When ordered In0.5Ga0.5N in P3m1, trigonal is calculated with LAK, the calculated electronic band gap is 1.0 eV. Measurements on In0.5Ga0.5N (alloy, wurtzite, P63mc) find a band gap of 1.75 eV (film, 295 K, optical absorption).
We ran MACE-MPA-0+D3(BJ) (machine-learned potential) on ordered Hg0.5Zn0.5Se in P3m1, trigonal (shear strain of +1.5% between the [11-20] and [1-100] directions) (remark: without LO-TO splitting) and found that its highest-frequency Γ mode without LO–TO splitting is 202 1/cm.
When ordered Ca0.5Sr0.5RuO3 in Fm-3m, cubic is calculated with MACE-MPA-0 (machine-learned potential) (remark: without LO-TO splitting), the highest-frequency Γ mode without LO–TO splitting is 706 1/cm.
We ran DFT-PBEsol on ordered Pt5Ga0.5Al0.5P in Pmmm, orthorhombic (+3% [100] uniaxial strain) and found that its V/N is 15 Å3/atom.
When Hg5S4Se in R3m is calculated with MACE-MPA-0 (machine-learned potential) (remark: without LO-TO splitting), the highest-frequency Γ mode without LO–TO splitting is 258 1/cm.
When Hf3ZrO8 in Amm2 (-0.8% uniaxial strain along [100]) is calculated with r2SCAN+rVV10 (remark: doubtful), the hole eff. mass (directional harmonic avg.) is 1.155 m0.
We ran GFN1-xTB (tight binding) on wurtzite indium(III) arsenide in P63mc, hexagonal (under biaxial strain of -4.5% in the (0001) plane) (remark: without LO-TO splitting) and found that its highest-frequency Γ mode without LO–TO splitting is 250 1/cm. Experiment gives InAs (P63mc) a highest zone-centre phonon of 217.2 cm⁻¹ (nanostructure, 78 K, Raman scattering).
When a sheet of CrSBr (+1.2% uniaxial strain in its plane, at right angles to a shortest lattice vector) is calculated with DFT-HSE06, the E_vac − E_VBM is 7.1 eV.
When ordered Sn0.5Ge0.5O2 in Cmmm, orthorhombic is calculated with PET-OMat-S (machine-learned potential) (remark: without LO-TO splitting), the highest-frequency Γ mode without LO–TO splitting is 738 1/cm.
We ran rev-vdW-DF2 on WSbBr in P-6m2, hexagonal and found that its a-axis lattice constant is 3.219 angstrom, its unit-cell parameter c is 14.83 angstrom, its density is 9.618 g/cm³ and its average nearest-neighbor distance is 2.751 angstrom.
When strontium zirconium oxide in P4mm, tetragonal (under 3 GPa) is calculated with PBE0@PBE, the calculated electronic band gap is 6.0 eV.
When geikielite (magnesium metatitanate) in R-3, rhombohedral (under 10 GPa) is calculated with DFT-PBEsol, the a-axis lattice constant is 4.980 angstrom, the unit-cell parameter c is 13.53 angstrom, the density is 4.121 g/cm³, the average nearest-neighbor distance is 1.879 angstrom, the minimum first-shell coordination distance d_min of Ti is 1.849 angstrom and the maximum distance from Ti to its first-shell neighbors is 2.063 angstrom. Experiment gives MgTiO3 (hexagonal, R-3) at ambient pressure a density of 3.85 g/cm³ (298 K). Experiment gives MgTiO3 (ilmenite, R-3) at ambient pressure a = 5.054, c = 13.898 Å (ceramic, hexagonal setting, X-ray diffraction).